First-principles data

cubic intermetallic CoCuGa2 [Fm-3m, #225] / r2SCAN meta-GGA / V/N 12 Å^3/atom
triclinic CaHPO4 [P-1, #2] / r2SCAN meta-GGA / V/N 11 Å^3/atom [measured: CaHPO4 (P1): volume = 11.05 Å³/atom (diffraction)]
LaYSiCl [P3m1] / DFT (PBE) / calculated band gap 0.0 eV
rhombohedral HgZnO2 (mercury zinc oxide) [R-3m, #166] / r2SCAN+rVV10 / heat of formation -1.0 eV atom⁻¹
hexagonal intermetallic NiCuBe6(11-20) surface [P-6m2, #187], without spin polarization / DFT (PBE) / surface formation energy 2.1 J/m^2
triclinic UTaO5F [P-1, #2], orbitals: F O Ta U / r2SCAN+rVV10 / layer exfoliation energy 13.1 meV/Å² / proportion of fluorine s states at the top of the valence band of a free-standing single layer 0.0 % / F p contribution to the monolayer valence band maximum 1 % / proportion of oxygen s states at the top of the valence band of a free-standing single layer 0.0 % / O p contribution to the monolayer valence band maximum 64 % / proportion of tantalum s states at the top of the valence band of a free-standing single layer 0.0 %
tetragonal LaCuSi (lanthanum copper silicide) [I41md, #109] / r2SCAN meta-GGA / heat of formation -0.6 eV atom⁻¹
orthorhombic intermetallic ThCoGa4 [Cmcm, #63] / r2SCAN+rVV10 / net spin moment 0.0 μB per atom
cubic PbO2 (lead oxide) [Fm-3m, #225] / DFT (PBE) / heat of formation -0.7 eV atom⁻¹ [measured: PbO2 (tetragonal, P42/mnm): formation enthalpy = -0.9584 eV/atom (298 K)]
tetragonal Rb2ZnHfO4 (rubidium zinc hafnium oxide) [I-4, #82] / DD-r2SCANH with spin-orbit coupling / calculated band gap 6.4 eV
Si: silicon with 3 B added and 4 Si removed, in charge state −2, structure a63e53 / PBEsol / energy relative to the initial configuration 0.03 eV
trigonal intermetallic CoPtGa3 [P3m1, #156] / r2SCAN meta-GGA / calculated band gap 0.0 eV
NiAs-type PtBi / DFT (PBE) / density ρ 14.18 g/cc / ΔE vs. competing phases -88 meV/atom / E_coh per atom 4.30 eV atom⁻¹ / DOS at the Fermi level 0.48 per eV per atom
BN: monolayer hexagonal BN with 2 O added, and 1 B and 2 N removed, structure c2a6f7 / PBEsol / energy relative to the initial configuration -2.38 eV
monoclinic Tc2Al2GeSi [Pc, #7] / r2SCAN meta-GGA / V/N 14 Å^3/atom
BaNi2Si2 [Cmcm], pair: Ni Si / PET-OMATPES, in a cluster expansion on structures that the potential relaxed and DFT didn't (remark: or higher) / order–disorder transition temperature from an MLIP-based cluster expansion 4000 K / temperature of complete disorder from a cluster expansion fitted to a machine-learned potential 4000 K
trigonal B2SeS [P-3m1, #164] / r2SCAN+D4 / net spin moment 0.0 μB per atom
monoclinic intermetallic Er3Pt2(001) surface [C2/m, #12] / r2SCAN meta-GGA / surface formation energy 0.8 J/m^2
UIrGa [P-62m] / the free ion's multiplets / effective magnetic moment of the free f ion at 300 K 3.7 Bohr magnetons
SrNiN [P42/mmc], no spin / r2SCAN meta-GGA / density ρ 5.36 g/cc / E_coh per atom 4.38 eV atom⁻¹
rhombohedral Cs2CuSbBr6 [R3m, #160] / r2SCAN+rVV10 / density ρ 4.46 g/cc / ΔE vs. competing phases 28 meV/atom / E_coh per atom 2.94 eV atom⁻¹
rhombohedral ZnGa7Te8 (zinc gallium telluride) [R3m, #160], (0001)-oriented surface / r2SCAN meta-GGA / surface formation energy 0.1 J/m^2
monoclinic Ba3Zn6Si4TeO20 [C2/m, #12] / r2SCAN meta-GGA / V/N 13 Å^3/atom
tetragonal intermetallic Er2MgNi2 [P4/mbm, #127] / r2SCAN meta-GGA / V/N 19 Å^3/atom